DFT results

- Ga<sub>3</sub>PTe<sub>3</sub> in Pc: r²SCAN volume 27.7 Å³/atom
- Li6Cd5SnSb4 in I-4: r2SCAN+rVV10 volume 23.2 Å³/atom
- Ga<sub>2</sub>MoS<sub>2</sub> in P6<sub>3</sub>/mmc: vdW-DF-cx volume 18.3 Å³/atom
- Ba<sub>2</sub>Hg(BO<sub>3</sub>)<sub>2</sub> in Pbcn: r2SCAN0 volume 17.6 Å³/atom
- LiThRh2 in P4/mmm: PBEsol volume 16.8 Å³/atom
- Lu2O3 in R-3c: r²SCAN volume 13.6 Å³/atom [measured: Lu2O3 (I213): volume = 13.94 Å³/atom (diffraction)]
- ZnTaNbO6 in P1: r²SCAN volume 13.0 Å³/atom
- Al<sub>3</sub>B<sub>8</sub> in Pmmm: r²SCAN volume 9.0 Å³/atom
- Nb<sub>2</sub>SiTe<sub>2</sub> in I4/mmm: vdW-DF-cx volume 20.6 Å³/atom
- LiAg<sub>2</sub>Sb in I4/mmm: r²SCAN volume 18.9 Å³/atom
- BaK4Rb in P-3m1: revTPSS volume 75.0 Å³/atom
- Pb<sub>3</sub>Re<sub>3</sub>O<sub>11</sub> in Pn-3: r²SCAN volume 13.0 Å³/atom
- Ga4SiTe4 in I-4: HSEsol volume 28.0 Å³/atom
- ScRuNOF6 in Cm: optB86b-vdW volume 15.6 Å³/atom
- Ba3SnO in Imma: r²SCAN volume 32.8 Å³/atom [measured: Ba3SnO (Pm-3m): volume = 32.34 Å³/atom (diffraction)]
- TiPt8 in I4/mmm: r²SCAN volume 15.2 Å³/atom [measured: volume = 14.96 Å³/atom (diffraction)]
- InPSe2S2 in P-1: r2SCAN+rVV10 volume 24.7 Å³/atom
- Nb<sub>3</sub>W in Cmme: r²SCAN volume 17.4 Å³/atom
- MoB<sub>3</sub>As<sub>5</sub> in P6<sub>3</sub>mc: r²SCAN volume 15.4 Å³/atom
- Ga<sub>2</sub>Al<sub>4</sub>Sb<sub>3</sub>As<sub>3</sub> in C2: r2SCAN+rVV10 volume 25.6 Å³/atom
- Sr<sub>2</sub>MgZn(CN<sub>2</sub>)<sub>4</sub> in Pban: r2SCANh volume 13.0 Å³/atom
- BiSbTe2Se in R3m: r2SCAN+rVV10 volume 31.8 Å³/atom
- Cu<sub>2</sub>Ti<sub>3</sub>Nb<sub>2</sub>O<sub>12</sub> in P-1: HSE06 volume 12.3 Å³/atom
- Cd<sub>2</sub>SnSiP<sub>4</sub> in I-4: r2SCANh volume 23.2 Å³/atom